Simulation summary

Calculations on BiSbSe3 (Cm) (at 1.5 GPa) with PBE+D3(BJ) yield a volume of 26 Å³ per atom. With DFT-PBEsol, we obtain for AgAu4In (P-6m2) a volume of 18 Å³ per atom. Calculations on Sb2MnFeO6 (R3) (+3% uniaxial strain along [0001]) with DFT-PBEsol yield a volume of 12 Å³ per atom. With MACE-MPA-0 (machine-learned potential), we obtain for Zn6Te5Se (P31m) a volume of 29 Å³ per atom. With DFT (LDA), we obtain for KF (Fm-3m) a volume of 17 Å³ per atom. In experiments on KF (Fm-3m), the volume is 19.11 Å³/atom (diffraction). Calculations on GaInP2 (Pmn21) (-1% uniaxial strain along [100]) with GFN1-xTB (tight binding) yield a volume of 24 Å³ per atom. Calculations on Bi2CoPdSr (P21/m) with DFT-PBE yield a volume of 25 Å³ per atom. Calculations on Zn5Mg2S6Se (R3m) with DFT (LDA) yield a volume of 20 Å³ per atom. Calculations on TiZrSr2O6 (I4/m) (at 2 GPa) with PET-OMAD-S (machine-learned potential) yield a volume of 13 Å³ per atom. Calculations on Ga2TeS (P4/mmm) with DFT-PBEsol yield a volume of 21 Å³ per atom. With DFT-PBE, we obtain for Ni2PtCoSi4 (P21/m) (-0.8% biaxial strain in the (001) plane) a volume of 13 Å³ per atom. With DFT-PBEsol, we obtain for NiO (R-3m) (-1.2% uniaxial strain along [0001]) a volume of 9 Å³ per atom. In experiments on unstrained NiO (Fm-3m), the volume is 9.11 Å³/atom (diffraction). Calculations on BaSrTi2O6 (Pm) (at 6 GPa) with DFT-PBE yield a volume of 12 Å³ per atom. With DFT-PBE, we obtain for NiPtFeMn (Pmmm) (+0.8% biaxial strain in the (010) plane) a volume of 13 Å³ per atom. With DFT-PBE, we obtain for Ag6STeI2 (C2) a volume of 27 Å³ per atom. Calculations on AlGaPAs (R3m) (+1% biaxial strain in the (11-20) plane) with GFN1-xTB (tight binding) yield a volume of 23 Å³ per atom.